{"compound": "Sc2CN", "space_group": "P4/mmm", "method": "PET-MAD-S 1.6 (machine-learned potential)", "formation energy [eV per atom]": -1.25}
{"compound": "AgCo(11-20) slab", "space_group": "R-3m", "system": "9.3 Å thin film", "method": "SevenNet-l3i5 (machine-learned potential)", "surface energy [J/m²]": 1.19}
{"compound": "delta-WN", "space_group": "P-6m2", "system": "(11-20) surface, 7.2 Å film", "method": "DFT-PBE", "surface energy [J/m²]": 1.78}
{"compound": "AlCl3", "space_group": "C2/m", "system": "sheet, 4 layers", "method": "PBE+D3(BJ)", "ionization energy [eV]": 7.77}
{"compound": "CoNiSi4", "space_group": "R-3m", "system": "(11-20) surface, 5.7 Å film", "method": "vdW-DF-C09", "remark": "doubtful: it includes the strain energy of another functional's geometry", "surface energy [J/m²]": 2.03}
{"compound": "InNi2La2", "space_group": "P4/mbm", "method": "PET-OMat-S (machine-learned potential)", "volume [Å³ per atom]": 22.7}
{"compound": "wurtzite InSb", "space_group": "P6_3mc", "method": "MACE-MPA-0 (machine-learned potential)", "volume [Å³ per atom]": 36.1, "measured": "InSb (F-43m): volume = 33.98 Å³/atom (diffraction)"}
{"compound": "rock-salt YN(001) slab", "space_group": "Fm-3m", "system": "9.8 Å thin film", "method": "HSE06@PBE", "calculated band gap [eV]": 1.40, "measured": "bulk YN (Fm-3m): band gap = 1.5 eV"}
{"compound": "Pt4GeSi3", "space_group": "P21/m", "system": "Ag substituting for Pt (next to 2 Ge, 4 Pt and 4 Si), 6.25% Ag", "method": "DFT-PBE", "density of states within about 0.4 eV of the Fermi level [states/eV per atom]": 0.281}
{"compound": "ZrNa3F8", "space_group": "Cmcm", "method": "BLYP", "calculated widest gap near the Fermi level [eV]": 5.828, "calculated gap between filled and empty levels [eV]": 0.000}
{"compound": "ZrGeO4(010) slab", "space_group": "Cmmm", "system": "16.9 Å thin film", "method": "DFT-r2SCAN", "surface energy [J/m²]": 1.29}
{"compound": "ZnSiN2(11-20) slab", "space_group": "P3m1", "system": "4.6 Å thin film", "method": "HSE06@PBE", "calculated smallest direct gap [eV]": 2.533}